Simulation summary

* GaAl3As3Sb (Ima2, no. 46): DFT (PBEsol) unit-cell parameter a 8.197 angstrom, cell length b 8.204 angstrom, cell length c 11.61 angstrom, volumetric mass density 4.231 g/cm^3, average nearest-neighbour interatomic distance 2.485 angstrom
* Mg3ZnO4 (Cmmm): DFT (PBEsol) computed bandgap 3.3 eV
* theta-CuGa2, -0.75% biaxial strain in the (001) plane: PW91 density of states N(E) averaged over approximately EF ± 0.2 eV 0.258 states/eV per atom, mean carrier speed at the Fermi energy 10.79 10⁵ m/s
* layered perovskite cesium antimony bromide, +1% uniaxial strain along [1-100]: DFT (PBE) (remark: doubtful) shortest bond length from Cs to its first coordination sphere 4.030 angstrom
* BaYO3 (Imma, no. 74): DFT (r2SCAN) density of states N(E) averaged over approximately EF ± 0.2 eV 1.360 states/eV per atom
* SnSiO4 (Cmmm): GW (G₀W₀@LDA) computed direct band gap 4.273 eV
* GaAl2P2As (P3m1, no. 156): hybrid DFT (HSE06) computed bandgap 2.1 eV
* AuCoIn (P63/mmc): DFT (PBE) net magnetization 0.3 μB/atom
* TiW2MoSi8 (Cmmm, no. 65): DFT (PBEsol) atomic volume 13 Å3/atom
* Janus SnSSe, -1.2% biaxial strain in the (0001) plane: PBE+D3(BJ) (remark: without LO-TO splitting) maximum zone-center phonon frequency (no LO-TO splitting) 314 cm⁻¹
* Hf2TiWN4 (P2/m, no. 10): DFT (PBE) volumetric mass density 12.41 g/cm^3, average nearest-neighbour interatomic distance 2.192 angstrom, unit-cell parameter a 5.344 angstrom, cell length b 3.136 angstrom, cell length c 5.469 angstrom, lattice angle β of the conventional cell 109.7 degrees
* InGa2AlP4 (Cm, no. 8): DFT (PBE) unit-cell parameter a 13.16 angstrom, cell length b 3.966 angstrom, cell length c 6.890 angstrom, volumetric mass density 3.797 g/cm^3, average nearest-neighbour interatomic distance 2.399 angstrom, lattice angle β of the conventional cell 99.95 degrees
* FePO3 (R3m, no. 160): DFT (PBEsol) directionally averaged hole effective mass (harmonic mean) 2.563 m_0, highest spin moment of any atom 3.746 Bohr magnetons
* TaNbS2Se2 (P-6m2): DFT (r2SCAN) density of states N(E) averaged over approximately EF ± 0.2 eV 0.823 states/eV per atom
* 2H-tungsten diselenide (P63/mmc, no. 194), -1.2% uniaxial strain along [0001]: GW (G₀W₀@PBE) (remark: doubtful) computed direct band gap 1.865 eV [lab value: unstrained WSe2 (P63/mmc): smallest direct gap = 1.69 eV (0 K, reflectance of the A exciton)]
* titanium aluminide (TiAl) (P4/nmm, no. 129), +2% uniaxial strain along [110]: DFT (r2SCAN) computed bandgap 0.0 eV [lab value: unstrained TiAl (P4/mmm): band gap = 0 eV (metallic, no gap)]
* ZrSi2Ge3 (I-4m2): DFT (PBE) density of states N(E) averaged over approximately EF ± 0.2 eV 0.482 states/eV per atom
* PtPdSe4 (P21/c), -0.8% uniaxial strain along [001]: DFT (PBEsol) longest Se bond length in the first coordination shell 2.444 angstrom, mean transverse strain ε_trans 0.321 %
* L10 PtZn, at 6 GPa: CHGNet 0.3.0 (machine-learned potential) (remark: doubtful: it relaxed to a cell whose proportions differ from the given one's by over 8%) lowest Γ-point phonon frequency excluding acoustic modes (imaginary reported as negative) 133.1 cm⁻¹
* NiY2O4 (I4/mmm, no. 139): DFT (r2SCAN) density of states N(E) averaged over approximately EF ± 0.2 eV 0.056 states/eV per atom, spin polarization P close to the Fermi level -4.34 %, highest spin moment of any atom 1.644 Bohr magnetons
* Si4CSn3 (Pm, no. 6), +0.8% uniaxial strain along [100]: MACE-MPA-0 (machine-learned potential) E(ε) − E(0) 0.222 meV atom⁻¹, longitudinal stress in uniaxial tension (+) or compression (−) 0.393 GPa
* In2GaAl2P5 (R3m, no. 160), +3.6% uniaxial strain along [1-100]: DFT (PBEsol) (remark: without LO-TO splitting) maximum zone-center phonon frequency (no LO-TO splitting) 446 cm⁻¹
* GeBi3SbTe7 (P3m1): DFT (LDA) atomic volume 31 Å3/atom
* SiGe (Pmm2, no. 25): DFT (PBE) heat of formation 0.0 eV/atom